Calculated properties

Sn2GeSiO8 [C2]; RPBE; average electron effective mass 0.58 m₀
ordered ZnSe0.5Te0.5 [P3m1], +3% [0001] uniaxial strain, lateral dimensions fixed; LDA; lowest zone-center optical phonon frequency (negative if imaginary) 47.32 cm-1
NaCl-type AgCl, [110] axis strained uniaxially by -1.5%; PBEsol; strain-induced change in total energy 0.247 meV per atom; stress along the uniaxial loading direction (positive for tension) -0.245 GPa
oldhamite (CaS); GW (G0W0@LDA); calculated minimum direct energy gap 5.080 eV [experiment: smallest direct gap = 5.34 eV]
Sr2MgB2S6 [C2/m]; SevenNet-l3i5 (machine-learned potential) (remark: without LO-TO splitting); highest Γ-point phonon frequency 865 cm-1
ordered MgSe0.5Te0.5 [Pmn2_1]; PBEsol; G_H 12.63 GPa; modulus of elasticity (Hill average) 34.38 GPa; VRH Poisson's ratio 0.361; longitudinal sound speed in the polycrystalline material 4.021 km/s; polycrystalline transverse sound velocity 1.876 km/s
rutile VO2 [P42/mnm], started as P21/c; PBEsol; total magnetic moment per atom 0.33 μ_B/atom
cubic RbCaBr3; SevenNet-0 (machine-learned potential); lowest zone-center optical phonon frequency (negative if imaginary) 23.47 cm-1
LiZnF3 [Cmcm]; PET-MAD-S 1.6 (machine-learned potential); atomic volume 10.1 Å3/atom
Al3NPAs [P3m1], +2% biaxial strain in the (0001) plane; PBEsol; cell parameter a 3.734 Å; c-axis length 9.016 Å; calculated density 3.064 g cm⁻³; average distance from each atom to its closest neighbor 2.169 Å; shortest bond length from As to its first coordination sphere 2.380 Å; maximum first-shell bond length around arsenic 2.439 Å
Rb2KNiF5 [P4/mbm]; PBE+U; cell parameter a 7.416 Å; c-axis length 6.510 Å
ordered Hg0.375Zn0.625S [P3m1]; AM05; formation energy -0.53 eV atom⁻¹
CrTiCN [R3m], under biaxial strain of +1% in the (0001) plane; PBEsol (remark: not the ground state); atomic volume 9.1 Å3/atom
ordered CuS0.6Se0.4 [R3m]; LDA; atomic volume 17.8 Å3/atom
Ga4N3Cl3, nanosheet, uniaxially strained by +2% along a shortest lattice vector, transverse dimensions unchanged; LDA (remark: doubtful); ionisation energy 6.84 eV
GeSiCSn [Pmm2], under 10 GPa; PBEsol; D(E) averaged from about 0.2 eV below to about 0.2 eV above E_F 0.240 states/eV per atom; average v_F 8.843 10⁵ m/s
simple cubic Ge [Pm-3m]; PBEsol (remark: doubtful); average v_F 14.26 10⁵ m/s
ZrPtS4 [P2/m], [010] axis strained uniaxially by +2.4%; GW (G0W0@PBE); calculated VBM–CBM gap 1.19 eV
Li9Sn4 [P6_3/mmc]; PW91; D(E) averaged from about 0.4 eV below to about 0.4 eV above E_F 0.234 states/eV per atom
Zn6S2Se3Te [Cm], -3.6% [010] uniaxial strain, lateral dimensions fixed; PBEsol; average electron effective mass 0.11 m₀
Mg3CdZn4O8 [Pm], under 3 GPa; PBE; cell parameter a 5.269 Å; b-axis length 6.649 Å; c-axis length 5.712 Å; calculated density 4.770 g cm⁻³; average distance from each atom to its closest neighbor 1.985 Å; shortest bond length from O to its first coordination sphere 1.939 Å
Fe6CoPdNi2 [P4mm], [100] axis strained uniaxially by +1.5%; PET-OMat-S (machine-learned potential); atomic volume 12.0 Å3/atom
Mg2ZrSnO6 [P4/mmm]; AM05 (remark: doubtful); harmonic mean of the directional hole effective masses 1.478 m₀
sinoite (Si2N2O); HSE06@PBE; calculated VBM–CBM gap 6.50 eV